Calculated properties

DFT (r2SCAN) predicts that CMo2 [No. 164] (-0.75% biaxial strain in the (10-10) plane) has a near-Fermi-level density of states (DOS, window half-width ≈ 0.2 eV) of 0.457 states/eV per atom, an average Fermi velocity of 6.597 10⁵ m/s, an E(ε) − E(0) of 2.451 meV/atom and a mean biaxial stress (tension positive) of -4.342 GPa.
AM05 predicts that Al2PdZr2 [No. 127] (remark: doubtful: it includes the strain energy of another functional's geometry) has a formation energy of -0.6 eV per atom.
AM05 gives CdSrO2 [No. 123] a near-Fermi-level density of states (DOS, window half-width ≈ 0.2 eV) of 0.098 states/eV per atom.
DFT (PBEsol) predicts that ordered Mo0.8W0.2 [No. 2] has a calculated energy band gap of 0.0 eV.
r²SCAN+rVV10 gives diarsenic triselenide [No. 164] (at 4 GPa) a volume of 22 Å3/atom. Measurements on As2Se3 (P21/c) at ambient pressure find a volume of 25.93 Å³/atom (diffraction).
DFT (LDA) gives Cr2V [No. 139] a lowest ω_opt(Γ) (< 0 if imaginary) of 251.4 cm-1.
hybrid DFT (HSE06) gives Pd3TaTi2Ge3 [No. 38] a calculated energy band gap of 0.0 eV.
DFT (PBEsol) predicts that HfZrVN3 [P3m1] (remark: not the ground state; doubtful) has a formation energy of -1.6 eV per atom.